Calculated properties

Task: estimate the r2SCAN meta-GGA result for anti-CdCl2-type Cs2O.
Answer: volume 34.3 A^3/atom
As measured, Cs2O (R-3m) has a volume of 33.10 Å³/atom (diffraction).

Task: estimate the rVV10 result for Ga_Ge (site 4 of 8) in Ge4Si3 (space group Cm) (1/24 substitution) (remark: doubtful: it includes the strain energy of another functional's geometry).
Answer: substitutional energy 0.26 eV

Q: What does r2SCAN meta-GGA give for Ni_Cd in CdPt6Li (space group P4/mmm) (1/4 substitution)?
A: The DOS near EF (about ±0.4 eV) is 0.704 states/eV per atom and the spin polarisation of the electronic states near the Fermi level is -6.36 %.

Q: What does DFT-LDA give for W3Ge2Si4 (space group C2/m)?
A: The lowest zone-center optical phonon frequency (negative if imaginary) is 122.3 1/cm.